Simulation summary

wadeite-type K2Si4O9 by HSE06+D3 => cell parameter a 6.554 angstrom, cell length c 9.488 angstrom; vs experiment: a = 6.612, c = 9.51 Å (diffraction)
wittichenite (BiCu3S3), on the r2SCAN structure by an optimally tuned hybrid with spin-orbit coupling => computed band gap 1.39 eV; vs experiment: optical gap = 1.4 eV (direct forbidden Tauc fit, optical absorption)
chalcopyrite CdGeP2 (I-42d) by RPBE => cell parameter a 5.867 angstrom, cell length c 11.064 angstrom; vs experiment: a = 5.741, c = 10.775 Å (chalcopyrite, 298 K)
K2SO4 (Pnma) by r²SCAN => ΔH_f -2.05 eV atom⁻¹; vs experiment: formation enthalpy = -1437.8 kJ/mol (arcanite, 298 K)
Bi2Mo3O12 (P2_1/c) by PBE0 => cell parameter a 7.728 angstrom, lattice parameter b 11.589 angstrom, cell length c 12.059 angstrom, crystallographic angle β 113.94 deg
Cr2SiO4 (Fddd) by optB88-vdW => ΔH_f -2.17 eV atom⁻¹
BaMnF4 (Cmc2_1) by r²SCAN+rVV10 => shear modulus of a randomly oriented polycrystal 23.3 GPa, isotropic Young's modulus 61.7 GPa, polycrystalline Poisson's ratio ν 0.324, elastic stiffness c11 148 GPa, elastic stiffness c12 43.4 GPa, elastic stiffness c13 61.4 GPa
cubic Laves phase NbCr2 by revPBE => cell parameter a 6.976 angstrom; vs experiment: a = 6.971 Å (MgCu2 type)